formula, space group, theory, average volume per atom [Å3/atom], measured
hexagonal ScNi6As4, P-6m2, DFT-r2SCAN, 13.3, -
monoclinic Zn(BF4)F, C2/c, DFT-r2SCAN, 11.9, -
tetragonal Ag2MgGeTe4, I-4, r2SCAN+rVV10, 31.4, -
orthorhombic Pr5PdSb2, Pnma, r2SCAN+rVV10, 30.2, -
orthorhombic NaTaO3, Pnma, DFT-HSE06, 11.8, volume = 11.74 Å³/atom (diffraction)
orthorhombic TaV2C, C2221, DFT-r2SCAN, 12.8, -
orthorhombic Pu2BeSi3, Fmmm, DFT-r2SCAN, 18.5, -
FeNi7, Fm-3m, DFT-r2SCAN, 10.7, -
AcMg4Pd2, P42/mnm, DFT-r2SCAN, 22.0, -
rhombohedral Li3TeSe3Cl, R3m, r2SCAN+rVV10, 25.3, -
monoclinic Sc4TcGa, P21/m, DFT-r2SCAN, 20.0, -
orthorhombic Y2Al3, Immm, DFT-r2SCAN, 22.8, -
tetragonal V7Ga, I4/mmm, DFT-r2SCAN, 13.7, -
Sc3MoN4, I-43m, DFT-r2SCAN, 10.9, -
hexagonal Ca3(BO3)P, P63/mmc, DFT-r2SCAN, 16.4, -
orthorhombic Zr2Zn2In, Cmmm, DFT-r2SCAN, 18.9, -
Hg3TeSe2, Cc, DFT-r2SCAN, 31.4, -
spinel magnesium manganite, I41/amd, r2SCAN+U, 10.9, volume = 10.88 Å³/atom (diffraction)
GeAsTe2, P4/mmm, r2SCAN+rVV10, 25.6, -
cubic tribarium tungstate, Fm-3m, DFT-HSE06, 17.2, -
monoclinic InSbSe, Pm, r2SCAN+rVV10, 33.5, -
tetragonal Ti2Ga3, P4/m, DFT-r2SCAN, 15.5, volume = 15.84 Å³/atom (diffraction)
orthorhombic Gd3CuO6, Cmc21, DFT-r2SCAN, 13.8, -
monoclinic PtPbSb, P2/m, DFT-r2SCAN, 25.1, -
Ba16BiP7O24N8, Cm, r2SCANh, 16.5, -
monoclinic Cu24SbP7Se16S16, Cm, r2SCANh, 19.0, -
Ce2Zn, C2/c, DFT-r2SCAN, 24.4, -
tetragonal Li2HgSiSe4, I-42m, r2SCAN+rVV10, 23.6, -
hexagonal Pb6SiO8, P63mc, DFT-r2SCAN, 20.0, -
orthorhombic Mg3Pd3Au2, Pmmm, DFT-r2SCAN, 16.1, -
cubic HgCd3Te4, P-43m, r2SCAN+rVV10, 34.7, -
gamma-Ca2SiO4, Pnma, r2SCAN+rVV10, 13.6, volume = 13.72 Å³/atom (diffraction)